DFT (PBEsol) predicts that NiBiSe [P2_13] has a density of states within about 0.4 eV of the Fermi level of 0.488 states/eV per atom, a shear modulus (Hill average) of 45.84 GPa, a Young's modulus (Hill average) of 119.1 GPa, an elastic constant C11 of 170.3 GPa, an elastic constant C12 of 63.22 GPa and an elastic constant C44 of 41.32 GPa.
PET-OMat-S (machine-learned potential) predicts that delta′-NbN [P6_3/mmc] has a lowest optical phonon at the zone centre (negative if imaginary) of 183.2 cm⁻¹.
DFT (PBEsol) predicts that diamond (C) ((001)-plane biaxial strain: -0.8%) has a lowest optical phonon at the zone centre (negative if imaginary) of 1325 cm⁻¹, a mean lattice thermal conductivity at 300 K of 2545 W/(m K), a lattice thermal conductivity across the c axis at 300 K of 2531 W/(m K), a lattice thermal conductivity along the c axis at 300 K of 2572 W/(m K) and a mean lattice thermal conductivity at 300 K with a single isotope of each element of 3483 W/(m K). When unstrained C (diamond, Fd-3m) is measured, the thermal conductivity is 2000 W/(m K) (type I) and the thermal conductivity is 2000 W/(m K).
DFT-LDA predicts that HfSiC2 [P3m1] (uniaxial strain ε = +1% along [1-100]) has a mean electron effective mass of 0.32 m_e.
GFN1-xTB (tight binding) gives zinc-blende BeSe [F-43m] a volume of 17 Å³/atom.
DFT (PBEsol) predicts that Nb3Ag [Cmmm] has a phonon-limited resistivity at 300 K of 17 μΩ cm.
DFT (PBEsol) predicts that NbRuPtAl [P4mm] has a formation energy of -0.7 eV/atom.
DFT (PBEsol) predicts that ordered GaP0.5As0.5 [P-4m2] (cell parameters taken from In2PAs) has a mean distance to the nearest neighbour of 2.575 Å and a mean distance from the Ga site to its 4 nearest neighbours of 2.589 Å.
DFT (PBE) gives hcp Y a resistivity times mean free path, ρλ (in the basal plane) of 15.18 10⁻¹⁶ Ω m² and a resistivity times mean free path, ρλ (along c) of 6.386 10⁻¹⁶ Ω m².
DFT (PBEsol) gives Ga2AlN3 [I-4m2] ((001)-plane biaxial strain: -1%) a bulk modulus of 201 GPa.
DFT (PBE) predicts that ScInN2 [P3m1] has a bulk modulus of 131 GPa.
DFT (PBE) predicts that KO3Cl phase II has a volume of 18 Å³/atom. In experiments on KO3Cl (P21/m), the volume is 17.05 Å³/atom (diffraction).
r2SCAN meta-GGA gives ZrWC2 [P-6m2] a density of states within about 0.2 eV of the Fermi level of 0.147 states/eV per atom, a shear modulus (Hill average) of 155.4 GPa, a Young's modulus (Hill average) of 398.0 GPa, an elastic constant C11 of 553.1 GPa, an elastic constant C12 of 190.6 GPa and an elastic constant C13 of 149.0 GPa.
r2SCAN meta-GGA predicts that ζ′-Au5Sn (uniaxial strain ε = +2.4% along [0001]) has a resistivity times mean free path, ρλ (along c) of 21.10 10⁻¹⁶ Ω m².
EAM (force field) predicts that Na [Im-3m] ((110)-plane biaxial strain: +1%) has an energy relative to the unstrained cell of 0.345 meV/atom and a mean in-plane stress, positive in tension of 0.138 GPa.
PET-OMAD-S (machine-learned potential) gives Ti2NbB6 [R-3m] a formation energy of -1.0 eV/atom.
DFT (PBEsol) gives Rb6Te2Se [Immm] (remark: doubtful) a hole mass (harmonic mean over directions) of 2.263 m_e.
DFT (PBEsol) gives SbBN2 [P-4m2] a lowest optical phonon at the zone centre (negative if imaginary) of 183.0 cm⁻¹.
DFT (PBEsol) gives SnSi3 [P-4m2] (+0.75% biaxial strain in the (001) plane) a transverse speed of sound in a polycrystal of 3.596 km/s and an elastic Debye temperature of 415.0 K.
DFT (PBEsol) predicts that B3 AlSb has a highest zone-centre vibration of the computed cell of 336.1 cm⁻¹.
PET-MAD-S 1.6+D3(BJ) (machine-learned potential) predicts that cubic CsK2Sb has a volume of 38 Å³/atom.
DFT (PBEsol) gives D022 InPd3 a bulk modulus of 173 GPa.
PET-OMAD-S (machine-learned potential) gives wurtzite ZnO [P6_3mc] (at 12 GPa) a shear modulus (Hill average) of 26.87 GPa, a Young's modulus (Hill average) of 77.08 GPa, an elastic constant C11 of 232.3 GPa, an elastic constant C12 of 183.6 GPa, an elastic constant C13 of 167.2 GPa and an elastic constant C33 of 258.3 GPa. In experiments on ZnO (P63mc) at ambient pressure, the shear modulus is 45.6 GPa (polycrystal, 298 K, density 5700 kg/m3, read from graph), the Young's modulus is 127 GPa, the C12 is 121.1 GPa (single crystal, 300 K) and the C33 is 211 GPa. In experiments on ZnO (zincite, P63mc) at ambient pressure, the C11 is 209.7 GPa (single crystal, 298 K) and the C13 is 104 GPa (single crystal, 298 K).
PBE0@PBE gives Sr2ZnN2 [I4/mmm] a calculated band gap of 2.4 eV.